Calculations on mercurous molybdate [No. 139] with DFT-PBE yield a cell volume per atom of 15.3 Å³/atom.
Calculations on PbS2O5 [No. 14] (+3% biaxial strain in the (001) plane) with PET-OMat-S (machine-learned potential) yield a cell volume per atom of 18.4 Å³/atom.
With PET-OMat-S (machine-learned potential), we obtain for B5N2As3 [No. 44] a cell volume per atom of 10.4 Å³/atom.
Calculations on Mg2Cd2Se3Te [No. 156] (+3.6% biaxial strain in the (0001) plane) with SevenNet-0+D3(BJ) (machine-learned potential) yield a cell volume per atom of 30.0 Å³/atom.
Calculations on rock-salt ScN [Fm-3m] (+2.4% biaxial strain in the (001) plane) with WC yield a cell volume per atom of 11.6 Å³/atom. In experiments on unstrained ScN (Fm-3m), the volume is 10.94 Å³/atom (diffraction).
With DFT-PBEsol, we obtain for In3AsSb2 [P3m1] a cell volume per atom of 32.5 Å³/atom.
Calculations on Sn4ZrGe3 [No. 156] with DFT-PBE yield a cell volume per atom of 31.3 Å³/atom.
With DFT (LDA), we obtain for TaNi3 [Pmmn] a cell volume per atom of 11.5 Å³/atom. When TaNi3 (Pmmn) is measured, the volume is 12.34 Å³/atom (diffraction).
Calculations on LiCr2InF8 [No. 97] (spins alternating (101) planes) with DFT-PBE yield a cell volume per atom of 12.2 Å³/atom.
Calculations on PtCoO2 [No. 166] with PET-OMat-S (machine-learned potential) yield a cell volume per atom of 10.5 Å³/atom.
With DFT-PBEsol, we obtain for Fe3Sn [Fm-3m] a cell volume per atom of 13.0 Å³/atom. When Fe3Sn (P63/mmc) is measured, the volume is 13.98 Å³/atom (diffraction).
With optB88-vdW, we obtain for InGaPAs [P3m1] (at 4 GPa) a cell volume per atom of 24.0 Å³/atom.
With MS2, we obtain for antiperovskite Ca3PbO [No. 221] a cell volume per atom of 22.8 Å³/atom. In experiments on it, the volume is 22.77 Å³/atom (diffraction).
With PET-OMat-S (machine-learned potential), we obtain for TiSeN2S [No. 119] a cell volume per atom of 14.6 Å³/atom.
Calculations on silver plumbite [No. 15] with PET-MAD-S 1.6 (machine-learned potential) yield a cell volume per atom of 17.7 Å³/atom. In the lab, it shows a volume of 17.34 Å³/atom (diffraction).
Calculations on stishovite (silica) [No. 136] with DFT-PBEsol yield a cell volume per atom of 7.9 Å³/atom. In experiments on it, the volume is 7.75 Å³/atom (diffraction).
Calculations on Ga5AlAs5P [No. 156] with GFN1-xTB (tight binding) yield a cell volume per atom of 23.4 Å³/atom.
With PET-OMat-S (machine-learned potential), we obtain for Fe2P [P4/nmm] a cell volume per atom of 11.2 Å³/atom. When Fe2P (P-62m) is measured, the volume is 10.77 Å³/atom (diffraction).
With DFT (LDA), we obtain for KMgSb [No. 129] (-4.5% biaxial strain in the (001) plane) a cell volume per atom of 28.2 Å³/atom. As measured, unstrained KMgSb (P4/nmm) has a volume of 31.65 Å³/atom (diffraction).
Calculations on Fe7Co [No. 229] (-1% biaxial strain in the (001) plane) with DFT-r2SCAN yield a cell volume per atom of 11.5 Å³/atom.
Calculations on B4As3Sb [No. 8] with DFT (LDA) yield a cell volume per atom of 14.4 Å³/atom.
Calculations on Ga3Al3As2Sb4 [Cm] (-0.8% biaxial strain in the (100) plane) with DFT-PBEsol yield a cell volume per atom of 26.4 Å³/atom.
With DFT-PBEsol, we obtain for Hg5SSe4 [No. 160] (+1% uniaxial strain along [0001]) a cell volume per atom of 28.4 Å³/atom.
With DFT-r2SCAN, we obtain for Ag2InTaO5 [No. 99] a cell volume per atom of 14.4 Å³/atom.
With DFT-PBE, we obtain for TaW4 [No. 12] (-1.2% biaxial strain in the (001) plane) a cell volume per atom of 16.1 Å³/atom.
With DFT-PBE, we obtain for theta-CuGa2 [P4/mmm] a cell volume per atom of 16.1 Å³/atom. As measured, it has a volume of 15.59 Å³/atom (diffraction).
With DFT-r2SCAN, we obtain for LaYPt4Si4 [No. 65] (-1% uniaxial strain along [100]) a cell volume per atom of 18.2 Å³/atom.
Calculations on TaZrSi2 [No. 166] (-2% biaxial strain in the (0001) plane) with MACE-MPA-0 (machine-learned potential) yield a cell volume per atom of 17.6 Å³/atom.
Calculations on C40 tantalum disilicide [No. 181] (-0.75% biaxial strain in the (11-20) plane) with DFT-PBEsol yield a cell volume per atom of 14.2 Å³/atom. In experiments on unstrained TaSi2 (P6422), the volume is 14.47 Å³/atom (diffraction).
With SevenNet-l3i5 (machine-learned potential), we obtain for Ba2Zr2SSe5 [No. 38] a cell volume per atom of 28.8 Å³/atom.
Calculations on Ba2FeTeO6 [P4/mmm] (P4/mmm order with 67% unlike pairs) with DFT-PBEsol yield a cell volume per atom of 13.6 Å³/atom.
Calculations on L12-ordered Au3Cu (+0.5% biaxial strain in the (001) plane) with PBEsol+D3(BJ) yield a cell volume per atom of 15.4 Å³/atom. Measurements on unstrained Au3Cu (Pm-3m) find a volume of 17.07 Å³/atom (diffraction).